Computed values

[SevenNet-0 (machine-learned potential)] Ni3HgAl2 (P4/mmm): volume = 13.2 Å³ per atom
[PBEsol] Ta3Ag (P4/mmm): volume = 17.5 Å³ per atom
[MS-B86bl] Nb2CoIrSi2 (P-4m2), superlattice with 1/1 periodicity: volume = 15.9 Å³ per atom
[HSE06] rhombohedral perovskite KNbO3: volume = 13.0 Å³ per atom; vs experiment: KNbO3 (P4mm): volume = 12.98 Å³/atom (diffraction)
[GFN1-xTB (tight binding)] AgCuAuBr4 (I-4) (remark: doubtful: it relaxed to a cell whose proportions differ from the given one's by over 8%): volume = 31.1 Å³ per atom
[MACE-MPA-0 (machine-learned potential)] Y6AsPTe4 (P2_1/m), superlattice with 2/2 periodicity: volume = 27.3 Å³ per atom
[PBEsol] VMoB3 (C2/m), superlattice with 2/2 periodicity: volume = 8.7 Å³ per atom
[PET-OMat-S (machine-learned potential)] InAlNSb (P-4m2): volume = 20.6 Å³ per atom
[PBEsol] FeB-type TiSi: volume = 14.5 Å³ per atom
[HSEsol] CrMoP2 (P-6m2), superlattice with 2/2 periodicity: volume = 12.7 Å³ per atom
[PBEsol] ZnAsP (I2_12_12_1): volume = 19.4 Å³ per atom
[LDA] SnPbO2 (Pma2), superlattice with 1/1 periodicity: volume = 17.5 Å³ per atom
[r2SCAN] AlGaTe2 (P4/mmm), superlattice with 3/3 periodicity: volume = 25.2 Å³ per atom
[r2SCAN] LaSc2Si (Cmcm): volume = 25.4 Å³ per atom
[PBEsol] YScN2 (P4/mmm), superlattice with 3/3 periodicity: volume = 12.8 Å³ per atom
[PBEsol] Co3Ni3Cu2 (Pmm2), superlattice with 1/1 periodicity: volume = 10.6 Å³ per atom